DFT results

Task: estimate the MS-B86bl result for tetragonal W<sub>5</sub>Si<sub>3</sub> ((110) biaxial strain, ε = +1.6%).
Answer: calculated band gap 0.00 eV
Measurements on unstrained W5Si3 (I4/mcm) find a band gap of 0 eV (a metal, no gap).

Task: estimate the optB86b-vdW result for NiRu<sub>2</sub>GeSi<sub>2</sub> (space group #123).
Answer: volume 12.6 Å³/atom

Q: What does AM05 give for ordered Ba<sub>1.5</sub>Sr<sub>0.5</sub>NiBiO<sub>6</sub> (space group #115)?
A: The density of states within about 0.4 eV of the Fermi level is 0.681 states/eV per atom.

Task: estimate the CHGNet 0.3.0 (machine-learned potential) result for InNiSc<sub>2</sub>O<sub>6</sub> (space group #146).
Answer: elastic constant C44 48.99 GPa, Poisson's ratio (Hill average) 0.299, longitudinal speed of sound in a polycrystal 5.653 km/s, transverse speed of sound in a polycrystal 3.027 km/s and elastic Debye temperature 442.9 K

Task: estimate the DFT (PBEsol) result for Co<sub>8</sub>Mn<sub>4</sub>VTa<sub>3</sub> (space group #221) ((111) biaxial strain, ε = +1.5%).
Answer: calculated band gap 0.00 eV

Q: What does DFT (PBEsol) give for SnPtY (space group #216)?
A: The elastic constant C44 is 29.22 GPa, the Poisson's ratio (Hill average) is 0.348, the longitudinal speed of sound in a polycrystal is 4.000 km/s, the transverse speed of sound in a polycrystal is 1.932 km/s and the elastic Debye temperature is 225.4 K.

Q: What does r2SCAN meta-GGA give for CdPb<sub>5</sub>S<sub>3</sub>Te<sub>3</sub> (space group #156)?
A: The hole mass (harmonic mean over directions) is 0.379 m_e and the median energy of the optical transitions is 2.688 eV.

Q: What does SCAN give for L12 Co<sub>3</sub>V ((111) biaxial strain, ε = +2%)?
A: The calculated band gap is 0.00 eV.

Task: estimate the r2SCAN meta-GGA result for NbTa<sub>2</sub>C<sub>3</sub> (space group #65).
Answer: volume 11.2 Å³/atom

Task: estimate the DFT (PBEsol) result for Cr (space group Im-3m) (+1% biaxial strain in the (001) plane).
Answer: reflectance at 589 nm 62.18 %, refractive index at 589 nm 4.387 and refractive index at 193 nm 1.219
In experiments on unstrained Cr (Im-3m), the refractive index is 3.19 (at 633 nm).

Q: What does DFT (PBEsol) give for Sr2ZnGeN (space group P21/m)?
A: The bulk modulus is 51 GPa.

Q: What does SevenNet-l3i5 (machine-learned potential) give for In<sub>2</sub>CN<sub>2</sub>O<sub>2</sub> (space group #164)?
A: The lowest optical phonon at the zone centre (negative if imaginary) is 80.85 cm⁻¹.

Q: What does DFT (PBEsol) give for Al<sub>2</sub>Cu<sub>2</sub>AgIr<sub>3</sub> (space group #47)?
A: The elastic Debye temperature is 353.5 K.

Q: What does r2SCAN meta-GGA give for Ru2Ni3PtAl6 (space group P4/mmm)?
A: The energy of formation is -0.77 eV/atom.

Task: estimate the N12 result for ordered IrCoSi<sub>0.75</sub>Ge<sub>0.25</sub> (space group #6).
Answer: net moment 0.19 μB/atom

Q: What does DFT (PBEsol) give for AlVSrS<sub>4</sub> (space group #125)?
A: The energy of formation is -1.26 eV/atom.

Q: What does PET-OMat-S (machine-learned potential) give for PtGe7SeTe7 (space group Cm)?
A: The bulk modulus is 27 GPa.

Q: What does BLYP give for GaFe<sub>5</sub> (space group #123) (remark: doubtful: it includes the strain energy of another functional's geometry)?
A: The energy of formation is 0.09 eV/atom.

Q: What does DFT (PBEsol) give for Cu3GaS6 (space group Cmmm)?
A: The density is 4.353 g/cm³.

Q: What does DFT-LDA give for HfAu<sub>3</sub>NaTe<sub>4</sub> (space group #215)?
A: The mean electron mass is 0.11 m_e.

Task: estimate the DFT (PBEsol) result for InF<sub>3</sub> (space group #221).
Answer: calculated band gap 3.75 eV
As measured, InF3 (R-3c) has a band gap of 8.2 eV.

Task: estimate the rev-vdW-DF2 result for GeSb<sub>4</sub>S<sub>7</sub> (space group #164).
Answer: mean electron mass 0.20 m_e

Q: What does DFT (PBEsol) give for Cd<sub>2</sub>PbSe<sub>3</sub> (space group #11)?
A: The mean distance from the Cd site to its 6 nearest neighbours is 2.876 Å.

Q: What does MACE-MPA-0 (machine-learned potential) give for MnSrF<sub>6</sub> (space group #149)?
A: The shear modulus (Hill average) is 12.26 GPa, the Young's modulus (Hill average) is 32.92 GPa, the elastic constant C11 is 43.91 GPa, the elastic constant C12 is 23.72 GPa, the elastic constant C13 is 28.41 GPa and the elastic constant C33 is 80.13 GPa.

Q: What does DFT-LDA give for Ga<sub>2</sub>AgCuW<sub>4</sub> (space group #6)?
A: The density of states within about 0.2 eV of the Fermi level is 0.464 states/eV per atom.

Task: estimate the HSE06 hybrid DFT result for ZrMo2SiC4 (space group P3m1) (+1% biaxial strain in the (11-20) plane).
Answer: density of states within about 0.2 eV of the Fermi level 0.234 states/eV per atom

Task: estimate the HSE06 hybrid DFT result for AuIrBa<sub>2</sub> (space group #160) ((0001) biaxial strain, ε = +2.4%).
Answer: mean Fermi velocity 2.388 10⁵ m/s

Task: estimate the r2SCAN meta-GGA result for B2 ScP (remark: doubtful).
Answer: mean Fermi velocity 3.403 10⁵ m/s

Q: What does HSE06 hybrid DFT give for CdSiO<sub>3</sub> (space group #167)?
A: The calculated band gap is 4.42 eV.
In experiments on CdSiO3 (P21/c), the band gap is 5.1 eV (powder, 10 K, synchrotron UV-VUV luminescence excitation edge).

Q: What does AM05 give for WRh2Co (space group Ama2)?
A: The net moment is 0.13 μB/atom.

Task: estimate the DFT (PBEsol) result for Cd<sub>2</sub>GeSe<sub>4</sub> (space group #121).
Answer: mean electron mass 0.15 m_e

Task: estimate the r2SCAN meta-GGA result for SnPd<sub>3</sub> (space group #194).
Answer: density 11.30 g/cm³, mean distance to the nearest neighbour 2.821 Å, lattice constant a 5.690 Å, lattice constant c 4.588 Å and mean distance from the Pd site to its 12 nearest neighbours 2.833 Å